GGA-PBEsol predicts that In1 S2 Ta1 (space group P-6m2, hexagonal) has a lattice parameter a of 3.277 Å, a lattice constant c of 8.724 Å, a density ρ of 7.367 g cm⁻³, a ⟨d_NN⟩ of 2.539 Å and an average distance from S to its 3 nearest neighbors of 2.451 Å.
WC predicts that MoWB8 (space group Pmmn) (2 + 2 superlattice) has an electronic density of states near the Fermi level (within about 0.4 eV) of 0.103 states/eV per atom.
optB88-vdW predicts that orthorhombic PdGe has an electronic density of states near the Fermi level (within about 0.4 eV) of 0.292 states/eV per atom.
GGA-PBEsol gives KGeSb (space group P63mc) (remark: doubtful: the gap is so narrow that the bands may be inverted) an electron effective mass of 0.08 m₀.
revPBE+D3(BJ) predicts that Br1 In2 P1 (space group Pmn21, orthorhombic) has a cell volume per atom of 26.8 Å^3/atom.
SevenNet-0 (machine-learned potential) predicts that Ca1 Cd1 Cl2 H2 O2 (space group P3m1, trigonal) ((1+1) SL) has a cell volume per atom of 16.4 Å^3/atom.
GGA-PBE predicts that a freestanding sheet of Pb1 Sb2 Te4 (2L, θ = 180°, Te atop Sb) (remark: doubtful) has an E_vac − E_VBM of 4.79 eV.
r²SCAN predicts that Hf1 O4 V1 (space group Cmmm, orthorhombic) ((1+1) SL) has a cell volume per atom of 11.1 Å^3/atom.
r²SCAN predicts that Ag2 Th1 (space group P6/mmm, hexagonal) has a lattice parameter a of 4.872 Å, a lattice constant c of 3.339 Å, a density ρ of 10.84 g cm⁻³, a ⟨d_NN⟩ of 2.965 Å and an average distance from Th to its 14 nearest neighbors of 3.280 Å. As measured, it has a = 4.837, c = 3.353 Å (AlB2 type).
TPSS gives Ag1 Au1 (space group P3m1, trigonal) ((2+2) SL) (remark: doubtful) an electronic density of states near the Fermi level (within about 0.4 eV) of 0.270 states/eV per atom.
GGA-PBEsol gives Al1 B2 N4 Sc1 (space group P3m1, trigonal) ((1+1) SL) a one-third of the trace of the high-frequency dielectric tensor of 6.491.
PET-OMAD-S (machine-learned potential) gives Al4 Cu1 Nb1 Ru1 Ti1 (space group Pmm2, orthorhombic) ((1+1) SL) a highest phonon frequency at q = 0 for the cell used in the calculation of 382.6 cm⁻¹.
PET-MAD-S 1.6 (machine-learned potential) predicts that In4AsPSb2 (space group P-42m) (1 + 1 superlattice) has a B_0 of 51 GPa.
HSE06@PBE gives a freestanding sheet of O2 Pt1 (2L, θ = 180°, O aligned over a deeper O atom) an electron affinity χ of 5.13 eV.
GGA-PBE gives Nb1 P1 S2 Sb1 Ta1 (space group Pm, monoclinic) ((2+2) SL) a cell volume per atom of 19.5 Å^3/atom.
HSE06@PBE predicts that a freestanding sheet of Bi1 S1 Sb1 Te2 (bilayer, 0° twist, Te atop Sb) (remark: doubtful) has an electron affinity χ of 4.12 eV.
MACE-MPA-0 (machine-learned potential) predicts that Pb1 S1 Sn1 Te1 (space group Pmm2, orthorhombic) has an E_f of -0.38 eV atom⁻¹.
HSE06 predicts that a freestanding sheet of Pt1 S1 Se1 (2L, θ = 180°, Se atop S) has a calculated band gap of 1.62 eV.
GGA-PBE gives Al1 As1 Ga1 N1 (space group P3m1, trigonal) a cell volume per atom of 17.2 Å^3/atom.
r²SCAN gives C15 SrPd2 a density ρ of 8.192 g cm⁻³, a ⟨d_NN⟩ of 2.942 Å, a lattice parameter a of 7.869 Å and an average distance from Pd to its 6 nearest neighbors of 2.782 Å. Experiment gives it a density of 8.474 g/cm³ (Cu2Mg type (C15)) and a = 7.826 Å (powder).
GGA-PBE predicts that CuAu-ordered AlGaN2 (space group P-4m2) (1 + 1 superlattice) has a density ρ of 4.624 g cm⁻³, a ⟨d_NN⟩ of 1.923 Å, a lattice parameter a of 3.168 Å, a lattice constant c of 4.462 Å, an average distance from Al to its 4 nearest neighbors of 1.907 Å and an average distance from Ga to its 4 nearest neighbors of 1.969 Å.
PBE+D3(BJ) gives a freestanding sheet of Cl2 Mg1 (two monolayers stacked with a 180° twist, chlorine above chlorine) an interlayer binding energy E_b of the two sheets of 0.133 J m-2.
PET-OMAD-S+D3(BJ) (machine-learned potential) gives Zn4TeSeS2 (space group P-4m2) (3 + 3 superlattice) a cell volume per atom of 21.3 Å^3/atom.
GGA-PBE predicts that Co2 Fe1 Mn1 Ni2 Pd2 (space group Pmmm, orthorhombic) ((2+2) SL) has an electronic density of states near the Fermi level (within about 0.4 eV) of 0.954 states/eV per atom, a DOS spin polarization near E_F of -24.95 % and a largest on-site spin moment of 3.132 μB.
LDA gives TaVNb2C2N2 (space group Pm) (1 + 1 superlattice) an electronic density of states near the Fermi level (within about 0.4 eV) of 0.558 states/eV per atom.
GGA-PBEsol gives Co3SiGe (space group P3m1) (2 + 2 superlattice) an E_f of -0.29 eV atom⁻¹.
GGA-PBEsol gives Ba1 O6 Sn1 Sr1 Zr1 (space group P4/mmm, tetragonal) ((2+2) SL) a density ρ of 6.272 g cm⁻³, a ⟨d_NN⟩ of 2.222 Å, a lattice parameter a of 4.134 Å, a lattice constant c of 16.45 Å, an average distance from Sn to its 6 nearest neighbors of 2.056 Å and an average distance from Zr to its 6 nearest neighbors of 2.071 Å.
MACE-MPA-0 (machine-learned potential) predicts that Cd1 Pb3 Se2 Te2 (space group P21/m, monoclinic) ((2+2) SL) has a Hill shear modulus of 16.77 GPa, a Hill Young's modulus E_H of 43.86 GPa, a VRH Poisson's ratio of 0.308, a longitudinal sound velocity v_l (polycrystalline) of 2.809 km/s, a speed of sound (shear waves, polycrystal) of 1.480 km/s and an elastic Debye temperature θ_D of 156.6 K.
r²SCAN predicts that O6 Re1 Sc1 Sr2 (space group Fm-3m, cubic) (remark: doubtful: it includes the strain energy of another functional's geometry) has an E_f of -2.93 eV atom⁻¹.
HSE06 predicts that a freestanding sheet of In1 Se1 (two monolayers in the same orientation, selenium above selenium) has a calculated minimum direct band gap of 2.008 eV.
r²SCAN gives TaVNbCN2 (space group Amm2) (1 + 1 superlattice) an electronic density of states near the Fermi level (within about 0.4 eV) of 0.289 states/eV per atom.
PET-MAD-S 1.6 (machine-learned potential) gives Cd1 Hg1 S1 Se1 (space group P2221, orthorhombic) ((1+1) SL) an E_f of -0.51 eV atom⁻¹.